First-principles data

Q: What does r2SCAN give for L12 Au3Ni?
A: The mean Fermi speed is 4.933 10⁵ m/s.

Task: estimate the r2SCAN result for YTaO4 in P21/c.
Answer: ΔE_f -3.52 eV/atom
When YTaO4 (M' monoclinic, P2/c) is measured, the formation enthalpy is -2067 kJ/mol, or -3.571 eV/atom (powder, 298 K, oxide melt solution calorimetry with literature oxide enthalpies).

Task: estimate the vdW-DF-C09 result for IrNi2Cu2 in I4/mmm (remark: doubtful: it includes the strain energy of another functional's geometry).
Answer: ΔE_f 0.15 eV/atom

Task: estimate the PBEsol result for Pt4TeS3Se4 in P3m1.
Answer: average volume per atom 19.7 Å³/atom

Q: What does LAK give for CoPdCu in P-3m1?
A: The N(E) within ~0.2 eV of E_F is 0.656 states/eV per atom, the spin polarization near E_F is -58.08 % and the maximum local spin moment is 2.097 μ_B.

Task: estimate the PBE+D3(BJ) result for ZnSiN2 (zinc silicon nitride) in R3m.
Answer: directionally averaged hole effective mass (harmonic mean) 0.572 m0, Hill shear modulus 92.42 GPa, Young's modulus E in the Hill approximation 236.8 GPa, elastic stiffness coefficient c11 326.7 GPa and elastic stiffness coefficient c12 116.4 GPa

Q: What does PBEsol give for ordered CdSe0.5Te0.5 in R3m?
A: The ΔE_f is -0.45 eV/atom.

Q: What does HSE06@PBE give for Mg2CdCaSe4 in Cm ((001) in-plane biaxial strain of +3%, no out-of-plane cell relaxation)?
A: The calculated smallest direct gap is 2.551 eV.

Q: What does SevenNet-l3i5 (machine-learned potential) give for NiCu in P-6m2?
A: The average volume per atom is 11.2 Å³/atom.

Task: estimate the HSE06@PBE result for tetragonal YOCl in P4/nmm (+4.5% biaxial strain in the (110) plane, other dimensions held).
Answer: calculated smallest direct gap 6.447 eV

Q: What does PET-OMat-S (machine-learned potential) give for MoRuSi in P-62m?
A: The average volume per atom is 14.1 Å³/atom.

Task: estimate the rVV10 result for molysite (ferric chloride) in R-3 (+3% axial strain in the [11-20] direction) (remark: not the ground state).
Answer: average strain perpendicular to the loading direction -0.729 %

Task: estimate the r2SCAN result for TiVCSi in R3m.
Answer: N(E) within ~0.2 eV of E_F 0.793 states/eV per atom and mean Fermi speed 2.889 10⁵ m/s

Q: What does PBEsol give for ordered Zr0.75Ti0.25O2 in Amm2?
A: The ΔE_f is -3.39 eV/atom.

Task: estimate the MEAM (force field) result for Pt2Mo-type VNi2 in Immm (-2% axial strain in the [100] direction) (remark: doubtful: it relaxed to a cell whose proportions differ from the given one's by over 8%).
Answer: lowest zone-centre optic mode frequency (negative when imaginary) 234.9 cm-1

Q: What does rev-vdW-DF2 give for WMoSe2Te2 in P-6m2 (-1.2% biaxial strain in the (0001) plane) (remark: doubtful)?
A: The directionally averaged hole effective mass (harmonic mean) is 0.651 m0.

Q: What does PBE+D2 give for MoSeTe in P3m1 (P3m1 site ordering, fraction of unlike pairs = 14%) (remark: doubtful: it includes the strain energy of another functional's geometry)?
A: The ΔE_f is -0.42 eV/atom.

Q: What does PBEsol give for TaWMoP3 in P3m1?
A: The ρλ figure of merit for c-axis transport is 10.88 10⁻¹⁶ Ω m².

Q: What does PET-OMAD-S (machine-learned potential) give for TiO2 (titanium dioxide) in P3221 (under biaxial strain of +0.8% in the (0001) plane)?
A: The strain energy is 0.483 meV/atom and the avg. in-plane stress (+ = tension) is 0.506 GPa.

Q: What does PET-OMat-S (machine-learned potential) give for spinel cobalt chromite in Fd-3m?
A: The average volume per atom is 10.9 Å³/atom.
In the lab, it shows a volume of 10.34 Å³/atom (diffraction).

Task: estimate the WC result for PbBe2Ge2 in P4/nmm (remark: doubtful).
Answer: N(E) within ~0.2 eV of E_F 0.202 states/eV per atom

Task: estimate the WC result for Au2BaSnO4 in P-3m1.
Answer: average volume per atom 18.7 Å³/atom

Q: What does LDA give for ordered Si0.5Ge0.5 in P63/mmc?
A: The mean Fermi speed is 11.80 10⁵ m/s and the ΔE (vs. R-3m phase) is 273.4 meV/atom.

Q: What does r2SCAN give for Al2NP in P3m1 (under biaxial strain of -2% in the (0001) plane)?
A: The ε_⊥ (normal to the (0001) plane) is 0.929 %.